DFT results

According to HSE06@PBE, a sheet of MoTe4Br (-1% uniaxial strain in its plane, at right angles to a shortest lattice vector) has an ionisation energy of 5.4 eV. According to PBEsol, CsRbCl₂ [P3̄m1] (ε_biax = +2% in the (0001) plane) has a V/N of 39 Å³ per atom. According to PBEsol, FeRh₂Ni [P6̄m2] (remark: doubtful) has an E_f of 0.1 eV/atom. According to PET-OMAD-S (machine-learned potential), fluorite-type NiSi₂ (uniaxial [111] strain of -1%) has a minimum optical phonon frequency ω_min at the Γ point (imaginary modes negative) of 309.3 cm⁻¹. According to PBEsol, TbN [Fm3̄m] (uniaxial [111] strain of +0.8%) has a calculated band-gap energy of 0.0 eV. According to r²SCAN+D3(BJ), Mo3WS8 [Imm2] has a calculated Eg^dir of 1.659 eV. According to LDA, TiC [P3m1] has a density of states within about 0.2 eV of the Fermi energy of 0.525 states/eV per atom. At the MACE-MPA-0 (machine-learned potential) level, Sn₂GeSiO₈ [Cmm2] ((010) biaxial strain, ε∥ = +3%, ε⊥ = 0) shows a strain-induced change in total energy of 30.36 meV atom⁻¹ and a mean in-plane stress σ∥ (positive = tensile) of 14.07 GPa. At the HSE06@PBE level, Ta₂O₅ [C2/m] (ε_biax = -1.5% in the (001) plane) shows a calculated Eg^dir of 3.884 eV. When unstrained Ta2O5 (Amm2) is measured, the band gap is 4.0 eV (powder, diffuse reflectance). At the GW (G₀W₀@PBE) level, BaTiO3 [Amm2] (+3% uniaxial strain along [010]) shows a calculated Eg^dir of 4.543 eV. In the lab, unstrained BaTiO3 (tetragonal, P4mm) shows a smallest direct gap of 3.13 eV (single crystal, 298 K, from k^2 extrapolation, optical absorption edge). According to PET-OMat-S (machine-learned potential), Hf₅CN₄ [R3̄m] has a G_Hill of 147.8 GPa, a VRH-averaged elastic modulus E of 370.1 GPa, an elastic stiffness constant C11 of 439.2 GPa, an elastic stiffness constant C12 of 144.0 GPa, an elastic stiffness constant C13 of 166.0 GPa and an elastic stiffness constant C33 of 411.1 GPa. According to r²SCAN, rock-salt SnTe [Fm3̄m] (P = 6 GPa) has a lattice constant a of 6.146 Å, a ρ_calc of 7.047 g/cm^3, a mean NN distance of 3.073 Å, a smallest first-neighbour distance of tin of 3.073 Å, a maximum first-shell bond length around tin of 3.073 Å and a volume strain εV of -10.22 %. Experiment gives SnTe (Fm-3m) at ambient pressure a = 6.313 Å (300 K). Experiment gives SnTe (β, cubic, Fm-3m) at ambient pressure a density of 6.445 g/cm³. According to PBEsol, TaPb₂CGe₂ [P3m1] (P = 0.5 GPa) has a density of states within about 0.2 eV of the Fermi energy of 0.465 states/eV per atom. According to r²SCAN, 4H-Ge [P63/mmc] has a V/N of 23 Å³ per atom. In experiments on Ge (Fd-3m), the volume is 22.63 Å³/atom (298 K, diffraction). According to PBEsol, 2H-GaSb (ε_biax = -1% in the (0001) plane) has a minimum optical phonon frequency ω_min at the Γ point (imaginary modes negative) of 37.25 cm⁻¹. At the MACE-MPA-0 (machine-learned potential) level, CaGe₂ [Cmmm] (remark: doubtful: it relaxed to a cell whose proportions differ from the given one's by over 8%) shows a V/N of 24 Å³ per atom. At the r²SCAN level, Cd2HgS2Se [P3m1] (-0.8% biaxial strain in the (0001) plane) shows a V/N of 27 Å³ per atom. At the PBE+D3(BJ) level, As2P5I3 [Cm] (at 8 GPa) shows a density of states within about 0.2 eV of the Fermi energy of 0.334 states/eV per atom. At the PET-MAD-S 1.6 (machine-learned potential) level, Ag2Tl2AsCl [Pmn21] shows a V/N of 28 Å³ per atom. According to PBE, antifluorite Mg₂Ge [Fm3̄m] (remark: without LO-TO splitting) has a highest Γ-point phonon frequency of 249 cm⁻¹. At the PBEsol level, Sn₂GeSi [P3m1] (uniaxial [0001] strain of +3%) shows a density of states within about 0.2 eV of the Fermi energy of 0.270 states/eV per atom and a mean magnitude of the group velocity on the Fermi surface of 4.936 10⁵ m/s. At the PBE level, BaCaMn₂O₆ [P6̄m2] shows a V/N of 13 Å³ per atom. At the HSEsol level, a 2D sheet of CrTaSe₄ (remark: doubtful: this k-mesh is coarse for a metal) shows an E_vac − EF of 5.5 eV. According to r²SCAN+D3(BJ), MgSn₅O₆ [Cm] has a me* of 0.33 m0. According to r²SCAN, HfTiGeSi₃ [C2] (uniaxial [100] strain of -0.5%) has a density of states within about 0.2 eV of the Fermi energy of 0.322 states/eV per atom. According to PBE, cubic K₂ReBr₆ [Fm3̄m] (ε_biax = -2% in the (111) plane) (remark: not the ground state) has a net magnetic moment μ of 0.3 Bohr magnetons per atom. At the PBEsol level, W₂MoSi₆ [C2/m] (uniaxial [100] strain of -1.5%) shows a density of states within about 0.2 eV of the Fermi energy of 0.081 states/eV per atom, a strain-induced change in total energy of 4.941 meV atom⁻¹ and a longitudinal stress in uniaxial tension (+) or compression (−) of -7.894 GPa. At the PBE level, beta1-V₂H (ε_biax = +3% in the (001) plane) shows a density of states within about 0.2 eV of the Fermi energy of 0.706 states/eV per atom, a mean magnitude of the group velocity on the Fermi surface of 3.409 10⁵ m/s, a strain-induced change in total energy of 14.65 meV atom⁻¹ and a mean in-plane stress σ∥ (positive = tensile) of 8.069 GPa. At the PET-MAD-S 1.6+D3(BJ) (machine-learned potential) level, 2H β-GaSe (remark: without LO-TO splitting) shows a highest Γ-point phonon frequency of 304 cm⁻¹. Experiment gives it a highest zone-centre phonon of 306.4 cm⁻¹ (hexagonal layered (beta), single crystal, Raman scattering). At the PBE level, TiGeO₄ [P4̄2₁m] (ε_biax = -2.25% in the (001) plane) shows a strain-induced change in total energy of 11.61 meV atom⁻¹ and a mean in-plane stress σ∥ (positive = tensile) of -7.994 GPa. According to PBE, Li₃SeS₂ [P4/mmm] (P = 5 GPa) has a density of states within about 0.2 eV of the Fermi energy of 0.278 states/eV per atom. At the r²SCAN level, In4P3As [R-3m] shows a calculated band-gap energy of 0.0 eV.